According to r2SCAN with independent particles and HSE06's gap, at 800 nm, IrYSeS2 (Pnma, No. 62) (gap: HSE06, wavelength: 800, thickness: 500) has a sub-direct-gap refractive index n(800 nm) of 3.63 and a refractive-index anisotropy Δn at 800 nm (when below the direct energy gap) of 0.502.
At the r2SCAN level, the (100) surface of Ru2MnGe (Fm-3m) shows a surface formation energy of 2.59 J/m^2.
According to r2SCAN+rVV10, Mo3Bi2Te3 (C2/m, No. 12) has a volume per atom of 28.7 Å³/atom.
According to r2SCAN, Na2Sn2S3 (I213) has a volume per atom of 25.1 Å³/atom.
At the r2SCAN level, Nb3Al5Ga6MgO24 (Cm, No. 8) shows a bulk modulus of 168 GPa.
According to r2SCAN, zircon-type ZrSiO4 (temperature: 300, grain: 20) has a largest eigenvalue of κ_lat (r2SCAN, phonon BTE, T = 300 K) of 24.15 W/m-K, an isotopically pure average lattice thermal conductivity at 300 K (r2SCAN, BTE) of 21.90 W/m-K, a four-phonon scattering rate of heat-carrying phonons normalized to their total rate at 300 K (Boltzmann equation, r2SCAN functional) of 3.8 %, a κ-weighted median phonon MFP (r2SCAN, BTE, 300 K) of 54.3 nm, a phononic thermal conductivity κph parallel to the crystallographic a axis at 300 K from the BTE at the r2SCAN level of 20.16 W/m-K and a r2SCAN lattice thermal conductivity κL in the b direction at 300 K from the phonon Boltzmann equation of 20.16 W/m-K. Experimentally, it has a thermal conductivity of 0.0401 W/(cm K) (zircon, single crystal, in the basal plane, 318.7 K, natural crystal with some impurity).
At the r2SCAN level, TaON (P2_1/c, No. 14) shows a volume per atom of 13.0 Å³/atom. In the lab, TaON (C2/m) shows a volume of 13.51 Å³/atom (diffraction).
At the r2SCAN level, Pa2U2C3 (C2/m) shows a maximum local moment m_max of 1.32 μB, a volume magnetization μ0M of 0.00 T, a magnitude of the spin polarization at the Fermi level of 0.00 % and a min(E_non-FM) − EFM of -59 meV per magnetic atom.